Formula; Space group; Case; Theory; Remark; Result; experiment
rutile HfO2; P42/mnm; -; GGA-PBEsol; -; static εr 26; HfO2 (phase not stated): static permittivity = 25 (bulk value)
AlAsO4; I-4; -; PET-OMat-S (machine-learned potential); -; average volume per atom 17 A^3/atom; AlAsO4 (P3121): volume = 13.68 Å³/atom (diffraction)
InAlSb2; P3m1; -; PET-MAD-S 1.6 (machine-learned potential); -; average volume per atom 32 A^3/atom; -
ScIn2AlO6; Cm; on the lattice of ScGa2AlO6; GGA-PBE; -; calculated energy gap 2.6 eV; -
rutile GeO2; P42/mnm; -0.75% uniaxial strain along [001]; DFT-LDA; -; "strain energy Es 0.717 meV atom⁻¹; uniaxial stress σ (positive in tension) -3.397 GPa"; -
CeTi2Sn2Sb; P4mm; -; MACE-MPA-0 (machine-learned potential); without LO-TO splitting; ω_max(Γ) 191 1/cm; -
Na2LiNi3O6; P-1; -3% biaxial strain in the (010) plane; GGA-PBEsol; -; "longest center-to-vertex distance in the Na coordination polyhedron 2.320 angstrom; strain component in the direction normal to (010) 2.664 %"; -
L12 FePd3; -; -; EAM (force field); -; bulk modulus B 197 GPa; bulk modulus = 188 GPa (atomically ordered cubic (Cu3Au type), single crystal, high-pressure single-crystal neutron diffraction)